Simulation summary

Q: What does HSE06+D3(BJ) give for CS14 in R-3m, No. 166 (at p = 6 GPa) (remark: doubtful)?
A: The electron band mass is 0.58 m_e.

Task: estimate the EAM (force field) result for TiTaPt2AlCu3 in Pmm2 (-3% biaxial strain in the (001) plane) (remark: doubtful: it relaxed to a cell whose proportions differ from the given one's by over 8%).
Answer: cell volume per atom 14.0 Å³/atom

In experiments on unstrained Sb2SeTe2 (R-3m), the band gap is 0.34 eV (296 K, optical transmission).
Q: What does M05 give for tetradymite-type Sb2SeTe2 in R-3m (+5.4% shear strain between [1-100] and [0001])?
A: The calculated Eg is 1.08 eV.

Task: estimate the PBEsol result for stannite Cu2ZnGeTe4 (-0.5% equibiaxial strain in (110)).
Answer: cell volume per atom 26.6 Å³/atom

Q: What does OFR2 give for Sc8In2AlGa in Imm2, No. 44?
A: The calculated Eg is 0.00 eV.

Task: estimate the PBEsol result for YCoIn5 in P4/mmm.
Answer: cell volume per atom 21.4 Å³/atom

Task: estimate the PET-OMat-S (machine-learned potential) result for Nb6Pd7 in R-3m (remark: without LO-TO splitting).
Answer: highest-frequency Γ mode without LO–TO splitting 306 cm⁻¹

Task: estimate the CHGNet 0.3.0 (machine-learned potential) result for Sr2YFe3O9 in P-3m1, No. 164.
Answer: cell volume per atom 11.8 Å³/atom

Q: What does LAK give for YSc2Ga2N5 in R3m, No. 160?
A: The hole eff. mass (directional harmonic avg.) is 0.726 m_e.

Q: What does r2SCAN give for Cu2ZnSiS2Se2 in Fmm2 (at 8 GPa)?
A: The calculated Eg is 1.61 eV.

Q: What does LDA give for PbCd4Se5 in I-4, No. 82?
A: The heat of formation is -0.47 eV atom⁻¹.

Q: What does SCAN give for In in I4/mmm, No. 139?
A: The DOS near EF (about ±0.2 eV) is 0.391 states/eV per atom and the mean magnitude of the group velocity on the Fermi surface is 16.55 10⁵ m/s.

Q: What does r2SCAN give for CdMgSeTe in R3m, No. 160?
A: The cell volume per atom is 30.8 Å³/atom.

Task: estimate the PBEsol result for Co6GaAl5 in Cmmm (+1% biaxial strain in the (001) plane).
Answer: calculated Eg 0.00 eV

Q: What does r2SCAN give for La4SbTe3 in Cmmm, No. 65?
A: The heat of formation is -1.79 eV atom⁻¹.

Task: estimate the PET-OMat-S (machine-learned potential) result for Zn7Al3 in C2/m.
Answer: cell volume per atom 15.6 Å³/atom

Q: What does PBEsol give for MnAl12 in Im-3 (-0.75% biaxial strain in the (001) plane)?
A: The cell volume per atom is 15.6 Å³/atom.

Q: What does MS2 give for SrScS2 in R-3m, No. 166?
A: The DOS near EF (about ±0.4 eV) is 0.415 states/eV per atom.

Task: estimate the PET-OMat-S (machine-learned potential) result for Mo2Ag2NiAl3 in P4mm, No. 99.
Answer: elastic tensor component C44 60.68 GPa, isotropic Poisson ratio (VRH) 0.336, longitudinal wave velocity of the polycrystalline aggregate 5.299 km s⁻¹, transverse acoustic velocity vT in polycrystalline form 2.636 km s⁻¹ and Debye temperature ΘD from the average sound velocity 354.9 K

Measurements on Se (amorphous) find a refractive index of 2.92 (at 589 nm, 298 K).
Task: estimate the HLE17 result for Se in Cmcm, No. 63.
Answer: strong-absorption edge at α = 10 × 10⁴ cm⁻¹ 1.653 eV, 589 nm reflectivity 39.98 %, refractive index n (λ = 589 nm) 4.151, extinction coefficient k at 589 nm 1.063, refractive index n (λ = 193 nm) 1.862 and extinction coefficient k at 193 nm 0.375

As measured, unstrained C6H16O14 (P-1) has a volume of 7.50 Å³/atom (295 K, diffraction).
Task: estimate the r²SCAN+D3(BJ) result for C6H16O14 in P-1, No. 2 (-1% equibiaxial strain in (001)).
Answer: cell volume per atom 7.1 Å³/atom

Q: What does rev-vdW-DF2 give for 1T-TiS2 in P-3m1?
A: The DOS near EF (about ±0.2 eV) is 0.180 states/eV per atom and the mean magnitude of the group velocity on the Fermi surface is 2.914 10⁵ m/s.

Q: What does PBEsol give for LiVPb2O6 in R3?
A: The cell volume per atom is 12.5 Å³/atom.

Task: estimate the GW (G0W0 from PBE) result for SiSn in P6_3mc, No. 186.
Answer: calculated minimum direct band gap 0.572 eV